Computed values

trigonal FeI2 in P-3m1; BEEF-vdW; V/N 35.2 Å^3/atom
tetragonal Ca12Al14O33 in I-4; PBE0; V/N 14.6 Å^3/atom
tetragonal CeCu2Si2 in I4/mmm; HSEsol; V/N 16.3 Å^3/atom [experiment: volume 16.59 Å³/atom (198 K, diffraction)]
hexagonal Hf5Sn3 in P6_3/mcm; vdW-DF3-opt2; V/N 21.6 Å^3/atom [experiment: volume 21.79 Å³/atom (diffraction)]
rock salt RbBr; r²SCAN+rVV10, at 300 K with vibrations; V/N 41.3 Å^3/atom [experiment: volume 40.65 Å³/atom (diffraction)]
orthorhombic CaZrO3 in Pnma; optB88-vdW; V/N 13.0 Å^3/atom [experiment: volume 12.87 Å³/atom (diffraction)]
WTe2 in Pmn21; r²SCAN+D4; V/N 26.6 Å^3/atom
tetragonal HfAu2 in I4/mmm; OFR2; V/N 18.0 Å^3/atom
monoclinic Ba2B6O9(OH)4 in P2_1; HSE06+D3; V/N 9.7 Å^3/atom [experiment: volume 9.86 Å³/atom (296 K, diffraction)]
layered LiCoO2 in R-3m; r²SCAN+U; V/N 8.0 Å^3/atom [experiment: volume 8.06 Å³/atom (diffraction)]
Tl2CeP2S7 in P21/c; LDA; V/N 23.1 Å^3/atom [experiment: volume 25.06 Å³/atom (175 K, diffraction)]
Hg3Se2Br2 in C2/m; r²SCAN-L; V/N 30.4 Å^3/atom [experiment: volume 28.79 Å³/atom (diffraction)]
C14 Laves phase NbFe2 in P63/mmc; rev-vdW-DF2; V/N 12.6 Å^3/atom
orthorhombic Cs2CuCl4 in Pnma; HSE06; V/N 34.7 Å^3/atom [experiment: volume 32.88 Å³/atom (diffraction)]
ZrCl4 in P2/c; HSE06; V/N 35.5 Å^3/atom [experiment: volume 27.82 Å³/atom (diffraction)]
orthorhombic Cs2CrO4 in Pnma; B3LYP; V/N 22.9 Å^3/atom [experiment: volume 20.71 Å³/atom (diffraction)]
hexagonal Lu5Si3 in P6_3/mcm; vdW-DF2; V/N 23.6 Å^3/atom [experiment: volume 22.35 Å³/atom (diffraction)]
rock salt KCl; HSE06+D3; V/N 29.7 Å^3/atom [experiment: volume 30.94 Å³/atom (diffraction)]
orthorhombic MgTe2O5 in Pbcn; RPBE; V/N 16.0 Å^3/atom [experiment: volume 14.44 Å³/atom (295 K, diffraction)]
EuF3 in Pnma; r2SCAN; V/N 13.0 Å^3/atom [experiment: volume 12.74 Å³/atom (diffraction)]
EuIrGe3 in I4mm; LDA; V/N 18.8 Å^3/atom
orthorhombic Ba2SmInTe5 in Cmc2_1; r²SCAN0; V/N 37.4 Å^3/atom [experiment: volume 35.76 Å³/atom (153 K, diffraction)]
tetragonal SrAuSi3 in I4mm; revPBE+D3; V/N 18.6 Å^3/atom
orthorhombic GdFeO3; r2SCAN; V/N 11.5 Å^3/atom [experiment: volume 11.50 Å³/atom (diffraction)]